First-principles data

1. ordered NaMg0.5Zn0.5As (#115), -1% equibiaxial strain in (001): PET-MAD-S 1.6 (machine-learned potential) energy relative to the unstrained cell 1.217 meV/atom, mean in-plane stress, positive in tension -0.940 GPa
2. O3 P2 (#132): DFT-r2SCAN density 3.367 g/cm³, mean distance to the nearest neighbour 2.032 Å, lattice constant a 4.712 Å, lattice constant c 4.883 Å, mean distance from the P site to its 6 nearest neighbours 2.047 Å; vs measured: O3 P2 (P21/m): density 2.14 g/cm³
3. wurtzite GaP (#186), [11-20] axis strained uniaxially by -1.2%: DFT-PBE (remark: doubtful) static dielectric constant 12.4; vs measured: unstrained GaP (zinc blende, F-43m): static permittivity 11.15 (far-infrared measurements)
4. forsterite (Mg2SiO4) (Pnma), +1.5% uniaxial strain along [100], other dimensions held: DFT-r2SCAN hole mass (harmonic mean over directions) 2.214 m_e, energy relative to the unstrained cell 1.242 meV/atom, uniaxial stress, positive in tension 3.051 GPa